First-principles data

formula  symmetry  system  method  remark  result  measured
hexagonal SnTi₃  -  +1.5% strain applied along the [0001] axis  r2SCAN  doubtful: the average over energy may be far from the value at the Fermi level itself, and can even change the other way  density of states within about 0.2 eV of the Fermi energy 1.053 states/eV per atom  -
rhombohedral intermetallic Ti₃Co₄Cu  R3̄m  -  r2SCAN  -  elastic stiffness c33 325.7 GPa; elastic stiffness c44 41.58 GPa; Poisson's ratio (Hill) 0.394; longitudinal wave velocity of the polycrystalline aggregate 5.902 km s⁻¹; isotropic aggregate VS 2.472 km s⁻¹; elastic Debye temperature θD 362.0 K  -
monoclinic Y₂ScAlN₄ (yttrium scandium aluminum nitride)  C2/m  -  LAK  -  effective mass of electrons 0.30 mₑ  -
tetragonal La₄Hf₂O (lanthanum hafnium oxide)  I4/mmm  -  vdW-DF  doubtful: it includes the strain energy of another functional's geometry  ΔHf -0.36 eV atom⁻¹  -
tetragonal intermetallic Ta₈In  I4/mmm  -  MACE-MPA-0 (machine-learned potential)  without LO-TO splitting  maximum zone-center phonon frequency (no LO-TO splitting) 148 cm^-1  -
rhombohedral In₃Ga₄P₅As₂  R3m  -  PBEsol  -  average volume per atom 23.1 Å^3/atom  -
cubic CdKF₃  -  -  TPSS  -  average volume per atom 17.6 Å^3/atom  CdKF3 (Pnma): volume 16.13 Å³/atom (diffraction)
SrCu3  R-3m  -  HSE06  -  ΔHf -0.06 eV atom⁻¹  -